Computed values

CaTiO$_3$ [No. 38]; PBEsol; atomic volume 12 Å³ per atom; vs experimental value: CaTiO3 (Pnma): volume = 11.18 Å³/atom (diffraction)
WO$_3$ [No. 60], biaxially strained by -2% in the (001) plane; PBEsol; atomic volume 14 Å³ per atom; vs experimental value: unstrained WO3 (P21/c): volume = 13.24 Å³/atom (diffraction)
ReNi$_7$ [No. 187]; PBEsol; atomic volume 11 Å³ per atom
Pd4ZnAg2 [Immm]; HSE06; atomic volume 16 Å³ per atom
NiGaSe2 [P-4m2], at 6 GPa; PET-OMat-S (machine-learned potential); atomic volume 20 Å³ per atom
Cd2Zn5Te7 [R3m], -0.5% biaxial strain in the (0001) plane; bond-order (force field); atomic volume 29 Å³ per atom
BeCaO$_2$ [No. 122]; MACE-MPA-0 (machine-learned potential); atomic volume 10 Å³ per atom
wurtzite-stannite Ag$_2$HgSnSe$_4$, uniaxially strained by +1% along [010]; r²SCAN; atomic volume 28 Å³ per atom; vs experimental value: unstrained Ag2HgSnSe4 (Pmn21): volume = 27.13 Å³/atom (diffraction)
NbMoSiC$_3$ [No. 156], P3m1 site ordering, fraction of unlike pairs = 21%; PET-OMat-S (machine-learned potential); atomic volume 13 Å³ per atom
MoWSi$_2$C$_4$ [No. 156]; PBEsol; atomic volume 11 Å³ per atom
CaSiOSe$_2$ [No. 19]; SevenNet-0 (machine-learned potential); atomic volume 23 Å³ per atom
Sc$_2$BiS [No. 166]; vdW-DF3-opt1; atomic volume 21 Å³ per atom
Ag$_2$NiGeSe$_4$ [No. 82], ferromagnetic order; HSE06 (remark: doubtful); atomic volume 25 Å³ per atom
In$_2$Ga$_2$SSe$_3$ [No. 6], biaxially strained by -2.4% in the (001) plane; r2SCAN+D3(BJ); atomic volume 25 Å³ per atom
Ni2P [I4/mcm]; SCAN+rVV10; atomic volume 11 Å³ per atom; vs experimental value: Ni2P (P-62m): volume = 11.17 Å³/atom (diffraction)
Ge$_2$TeSe [No. 123], uniaxially strained by +0.5% along [110]; LDA; atomic volume 23 Å³ per atom